Crystal; Space group; System; experiment; Functional; Remark; Result
Fe₂PdZn; P4/mmm; -; -; GGA-PBEsol; not the ground state; "density 9.122 g/cm³; mean distance to the nearest neighbour 2.562 Å; lattice constant a 3.072 Å; lattice constant c 5.467 Å; mean distance from the Fe site to its 14 nearest neighbours 2.735 Å"
alpha-silicon nitride; -; ε_biax = -0.5% in the (10-10) plane; unstrained Si3N4 (P31c): volume = 10.49 Å³/atom (diffraction); GFN1-xTB (tight binding); -; volume 11.4 Å³ per atom
Cd₃HgZn₂S₆; Cm; uniaxial ε_[100] = +2.4%, ε⊥ = 0; -; r2SCAN meta-GGA; -; "mean distance to the nearest neighbour 2.443 Å; shortest distance from S to its first shell of neighbours 2.365 Å; longest distance from S to its first shell of neighbours 2.613 Å"
TaWCN; R3m; -; -; MACE-MPA-0 (machine-learned potential); -; lowest optical phonon at the zone centre (negative if imaginary) 45.58 cm⁻¹
NaBe₄VO₇; P6₃mc; -; -; r2SCAN meta-GGA; -; net moment 0.00 μB per atom
θ-Al2O3; C2/m; -3% biaxial strain in the (001) plane, other dimensions held; -; GGA-PBEsol; -; "mean distance to the nearest neighbour 1.766 Å; shortest distance from O to its first shell of neighbours 1.738 Å; longest distance from O to its first shell of neighbours 1.938 Å"
yttrium scandate; P3m1; -; -; rSCAN; -; mean electron mass 0.98 electron masses
sodium orthothioborate; C2/c; sheared by +3% between the [001] and [010] axes; -; HSE06@PBE; -; theoretical smallest direct gap 3.796 eV
BO₂N; -; freestanding sheet, uniaxially strained in-plane by -0.5%, normal to a shortest lattice vector; -; PBE0@PBE; doubtful; ionization potential 9.08 eV
Ba2TiSnO6; Fm-3m; -; -; GGA-PBE; without LO-TO splitting; top optical phonon 707 cm⁻¹
RuO2; Fm-3m; -; -; SCAN; -; theoretical smallest direct gap 1.634 eV
ScInN₂; P3m1; ε_biax = -3% in the (0001) plane; -; revPBE+D3(BJ)-ATM; -; volume 14.5 Å³ per atom
PbGe; I-4m2; -; -; GGA-PBEsol; -; energy of formation 0.27 eV per atom
Ru₃Pt; Pm-3m; -; -; GGA-PBEsol; -; "density of states within about 0.2 eV of the Fermi level 0.995 states/eV per atom; mean Fermi velocity 6.100 10⁵ m/s"
TaWTi₂N₄; P3m1; uniaxial strain ∥ [0001]: +2.4%; -; GGA-PBEsol; -; "density of states within about 0.4 eV of the Fermi level 0.402 states/eV per atom; energy relative to the unstrained cell 10.60 meV/atom; uniaxial stress, positive in tension 15.00 GPa"
double perovskite strontium magnesium tungstate; I4/m; -; -; MACE-MPA-0 (machine-learned potential); -; volume 12.9 Å³ per atom
Ga5AsSb4; R3m; -1% biaxial strain in the (10-10) plane; -; GGA-PBEsol; -; volume 27.0 Å³ per atom
β-tin nitride; P6₃/m; uniaxial strain ∥ [11-20]: +1.5%; -; MACE-MPA-0 (machine-learned potential); -; volume 17.1 Å³ per atom
HfGeSiO₆; P2; -; -; SevenNet-l3i5 (machine-learned potential); without LO-TO splitting; top optical phonon 1055 cm⁻¹
LiAgGa₂S₄; I-42m; ε_biax = -1.2% in the (001) plane; -; HSE06@PBE; -; theoretical band gap 2.68 eV
Zn₂NCl; P3m1; ε_biax = +2% in the (0001) plane, all other strains zero; unstrained Zn2NCl (Pna21): band gap = 3.21 eV; PBE+D3(BJ); doubtful: the gap is so narrow that the bands may be crossed or inverted; theoretical band gap 0.05 eV
KSrZrNbO6; P4/nmm; +2.25% biaxial strain in the (001) plane, other dimensions held; -; r2SCAN meta-GGA; -; theoretical smallest direct gap 1.353 eV
HfSnS₂Se₂; -; freestanding sheet; -; r2SCAN meta-GGA; -; work function 6.08 eV
WMoO₆; P2₁; -; -; SevenNet-l3i5 (machine-learned potential); -; "shear modulus (Hill average) 48.59 GPa; Young's modulus (Hill average) 111.7 GPa; Poisson's ratio (Hill average) 0.149; longitudinal speed of sound in a polycrystal 4.678 km/s; transverse speed of sound in a polycrystal 3.005 km/s; elastic Debye temperature 402.9 K"
NiFe; R-3m; -; Fe0.5Ni0.5 (alloy, Fm-3m): saturation moment per atom = 1.69 μB (experimental value quoted from Swartzendruber et al.); r²SCAN+rVV10; -; net moment 1.76 μB per atom
AgAu₂; Immm; ε_biax = -3% in the (001) plane; -; EAM (force field); -; "energy relative to the unstrained cell 17.49 meV/atom; mean in-plane stress, positive in tension -5.336 GPa"
CaCuOSe; Pmmm; -; -; PBE+D4; doubtful; density of states within about 0.2 eV of the Fermi level 0.275 states/eV per atom
Sn2Si3C5; R3m; -; -; DFT-LDA; -; volume 12.9 Å³ per atom
lithium zinc thiophosphate; I-4; at a pressure of 1 GPa; -; GGA-PBE; -; change in volume -3.109 %
SnSi3O8; C2/m; -2% uniaxial strain along [010]; -; GGA-PBE; -; volume 9.0 Å³ per atom
BiSbTe₂; P3m1; ε_biax = -1.2% in the (0001) plane; -; PBE0@PBE; doubtful: the step to a band edge, which was taken from another method's bands, may not hold here; theoretical smallest direct gap 0.503 eV
Li4NiHg2Sn; R3m; -; -; LAK; doubtful: it includes the strain energy of another functional's geometry; energy of formation -0.13 eV per atom